Simulation summary

Crystal; Symmetry; System; Method; Remark; Conduction-band effective mass [m₀]; measured
10H-SiC; P3m1; -2% uniaxial strain along [0001]; GFN1-xTB (tight binding); -; 0.61; unstrained SiC (phase not stated): electron mass 0.6 m_e
Ba3Sn2; P43212; -; PBEsol; -; 0.82; -
Al2 N7 Y5; R-3m; -; RPBE; doubtful: the gap is so narrow that the bands may be inverted; 0.24; -
Al2 N5 Sc2 Y1; R-3m; -; PBEsol; -; 0.30; -
CdI2-type MgI2; P-3m1; +2% equibiaxial strain in (0001); PBE+D3(BJ); -; 0.48; -
O6 Sn1 Sr1 Zr2; Amm2; -; PBEsol; -; 0.71; -
HfTi2SiO8; Pm; -1.5% uniaxial strain along [010]; LDA; doubtful: the differences between the cells may be largely numerical noise or rounding; 0.99; -
scheelite-type HfGeO4; -; under 10 GPa; r2SCAN; -; 0.81; -
RuIn3; P42/mnm; +1.5% uniaxial strain along [001]; PBEsol; doubtful: the gap is so narrow that the bands may be inverted; 0.63; -
β-Si3N4; -; +2% equibiaxial strain in (10-10); PBE; -; 0.49; Si3N4 (amorphous): electron mass 0.5 m_e (film, approximate value)
2H-CuGaO2; -; +2% equibiaxial strain in (0001); PBEsol; -; 0.48; -
ordered WS1.75Te0.25; Cm; +0.8% axial strain in the [100] direction; vdW-DF2; -; 0.57; -
ordered In0.2Al0.8P; R3m; -; PBE; -; 0.35; -
YAlO3; Imma; +0.75% uniaxial strain along [001]; PBE; -; 0.81; -
O4 Si1 Zr1; P4/nbm; shear strain of +1.5% between the [100] and [001] directions; PBEsol; doubtful; 1.94; -
ordered MoS1.5Te0.5; -; ultrathin sheet, in-plane strain: +3%, biaxial; PBEsol; -; 0.43; -
Ba1 O6 Sc1 Sr1 Ta1; P42/mmc; -; PBEsol; -; 0.54; -
AlB2N3; Cm; -; LDA; -; 0.86; -
otavite (CdCO3); R-3c; +3% biaxial strain in the (0001) plane; rVV10; -; 0.50; -
Ca2 La1 Li1 O12 Ti4; I4/mmm; -; LDA; doubtful; 0.55; -
defect chalcopyrite CdGa2Se4; I-4; +1% equibiaxial strain in (110); GLLB-SC; -; 0.17; unstrained CdGa2Se4 (I-4): electron mass 0.14 m_e (single crystal, 13 K, analysis of measured exciton spectra)
ordered Ta0.5Nb0.5N; C2; -; PBE; doubtful; 0.48; -
rhombohedral LaGaO3; -; +1.5% equibiaxial strain in (0001); PBEsol; -; 0.49; -
ordered PbBr0.5I1.5; P3m1; -; PBE+D3(BJ); -; 0.40; -